Cu3Cr3S4I4 in R3m by r²SCAN (remark: the magnetic order is undecided) => maximum local moment m_max 2.87 Bohr magnetons, net magnetization 0.33 T, min(E_non-FM) − EFM 1 meV per magnetic atom
RuVSe in F-43m by r²SCAN => maximum local moment m_max 1.29 Bohr magnetons, net magnetization 0.24 T, absolute spin polarisation at the Fermi level 98 %, min(E_non-FM) − EFM 86 meV per magnetic atom
OsCr3B2 in No. 8 by r²SCAN => maximum local moment m_max 2.05 Bohr magnetons, net magnetization 0.36 T, absolute spin polarisation at the Fermi level 43 %, min(E_non-FM) − EFM -68 meV per magnetic atom
Re2EuO8 in No. 164 by r²SCAN+rVV10 => maximum local moment m_max 6.54 Bohr magnetons, net magnetization 0.47 T, min(E_non-FM) − EFM 1 meV per magnetic atom
Fe2LaPN in No. 63 by r²SCAN => maximum local moment m_max 2.53 Bohr magnetons, net magnetization 0.00 T, absolute spin polarisation at the Fermi level 0.0 %, min(E_non-FM) − EFM -106 meV per magnetic atom
TcCeSi2 in No. 2 by GGA-PBE => maximum local moment m_max 0.36 Bohr magnetons, net magnetization 0.05 T, absolute spin polarisation at the Fermi level 29 %, min(E_non-FM) − EFM 0.0 meV per magnetic atom
WOsNaO6 in No. 11 by r²SCAN+rVV10 => maximum local moment m_max 0.77 Bohr magnetons, net magnetization 0.00 T, absolute spin polarisation at the Fermi level 0.0 %, min(E_non-FM) − EFM -90 meV per magnetic atom
CuSeO3 in No. 129 by r²SCAN+rVV10 => maximum local moment m_max 0.41 Bohr magnetons, net magnetization 0.00 T, absolute spin polarisation at the Fermi level 0.0 %, min(E_non-FM) − EFM -33.9 meV per magnetic atom; vs measured: CuSeO3 (P21/c): ordered moment 0.73 μB (for Cu, the larger of two copper sites' moments, at 1.5 K, by neutron diffraction, on a powder and a single crystal); CuSeO3 (Pnma): saturation moment per atom 0.14 μB (powder, magnetometry)